DFT results

formula; symmetry; case; functional; remark; result; experiment
monoclinic Au3 C6 Cd1 K1 N6; #5; -; r2SCAN meta-GGA; -; net magnetic moment 0.00 μB per atom; -
orthorhombic Au1 Cs1 O1; #63; -; HSE06 hybrid DFT; -; computed band gap 2.40 eV; -
orthorhombic K1 Mn1 O4 V1; #63; -; r²SCAN+U; -; volume 15.9 Å³ per atom; K1 Mn1 O4 V1 (P21/c): volume = 14.10 Å³/atom (293 K, diffraction)
tetragonal Ba2 In1 La1 O5; #111; -; HSE06 hybrid DFT; -; computed band gap 2.92 eV; -
orthorhombic Al1 Ca2 Mn1 O5; #62; -; r²SCAN+U; -; volume 12.0 Å³ per atom; Al1 Ca2 Mn1 O5 (Ima2): volume = 11.87 Å³/atom (diffraction)
monoclinic ordered Rb₀.₅K₁.₅PdC₂; #6; -; r²SCAN+rVV10; -; "density 3.19 g/cm³; energy above competing phases 14 meV/atom; cohesive energy 4.35 eV/atom"; -
monoclinic As2 Au1 Cs1; #12; -; r²SCAN+rVV10; -; volume 30.8 Å³ per atom; -
CuNi3O4; I4/mmm; -; r2SCAN meta-GGA; -; formation energy -1.01 eV per atom; -
cubic Ag1 F3 Li1; #204; -; r2SCAN meta-GGA; -; volume 10.9 Å³ per atom; -
rhombohedral Bi2 Co1 Mn1 O6; #146; -; HSE06 hybrid DFT; -; volume 12.0 Å³ per atom; -
hexagonal dysprosium aluminate; #185; -; r²SCAN+rVV10; -; volume 11.6 Å³ per atom; -
spinel MnV₂O₄; -; -; r²SCAN+U; -; formation energy -2.41 eV per atom; -
TlAlTe2; Pnma; no spin; r2SCAN meta-GGA; -; computed band gap 1.42 eV; -
tetragonal Ag1 F8 Mo1; #119; -; r²SCAN+U; -; "density 4.36 g/cm³; energy above competing phases 60 meV/atom"; -
orthorhombic Ba1 Mn2 Ni1 O6; #63; -; DFT (PBE); -; net magnetic moment 0.00 μB per atom; -
orthorhombic uranium tetraaluminide; #74; -; DFT (PBE); -; volume 18.8 Å³ per atom; -
scheelite-type bismuth(III) arsenate; -; start: r²SCAN; G₀W₀@r²SCAN; -; "least direct gap by G0W0 from r2SCAN 4.92 eV; excess of the least direct gap over the band gap by G0W0 from r2SCAN 0.12 eV"; -
rhombohedral In3 Sb1 Se3; #160; -; HSE06 hybrid DFT; -; computed band gap 0.50 eV; -
rhombohedral Ca3 In2 Te4; #166; -; r2SCAN meta-GGA; -; "density 4.72 g/cm³; cohesive energy 3.57 eV/atom"; -
orthorhombic Ba1 Cu1 S3 Sm1; #63; -; r2SCAN meta-GGA; -; "energy given off on taking up O2 4.84 eV per molecule; mass that the first step takes up as O2 14.3 %"; -
tetragonal Eu1 K2 Nb1 O4 S1; #129; -; the Hubbard-I limit (on PBEsol, with multiplets scaled to measurement); -; "charge-transfer energy from the filled bands to the 4f shell 3.0 eV; valence of the lanthanide in the Hubbard-I limit 3"; -
cubic K1 O3 Te1; #225; -; r²SCAN+rVV10; -; volume 13.4 Å³ per atom; -
MgV3O4; Pmmm; -; r²SCAN+U; -; "density 5.05 g/cm³; energy above competing phases 14 meV/atom"; -
tetragonal lead(II) selenide; #141; -; HSE06 hybrid DFT; -; computed least direct gap 1.34 eV; PbSe (rocksalt, Fm-3m): smallest direct gap = 0.29 eV (300 K, direct)
triclinic F8 Mn1 Sb1; #2; -; r²SCAN+U+rVV10; the magnetic order is undecided; net magnetic moment 0.40 μB per atom; -
cubic double perovskite strontium aluminum tantalate; -; -; r2SCAN meta-GGA; -; volume 11.8 Å³ per atom; -
rhombohedral Ni2 Sc2 Sn1 Te1; #160; -; DFT (PBE); -; computed least direct gap 0.67 eV; -
orthorhombic Mg1 Nb1 Sn1 Ti1; #40; -; r2SCAN meta-GGA; -; "largest atomic moment 0.36 μB; magnetisation 0.00 T; size of the spin polarisation at Fermi level 0.0 %; lead of parallel spins over the best other order -2 meV per magnetic atom"; -
monoclinic Cl2 S2 Ta1; #12; -; r²SCAN+rVV10; -; net magnetic moment 0.00 μB per atom; -
cubic Ir1 P1 S1; #198; -; HSE06 hybrid DFT; -; computed band gap 2.68 eV; -
hexagonal B1 Hf2 I1; #194; -; r2SCAN meta-GGA; -; bulk modulus 91 GPa; -
rhombohedral CmSbBr₆; #146; -; r²SCAN+rVV10; the magnetic order is undecided; "largest atomic moment 6.74 μB; magnetisation 0.29 T; lead of parallel spins over the best other order 0.0 meV per magnetic atom"; -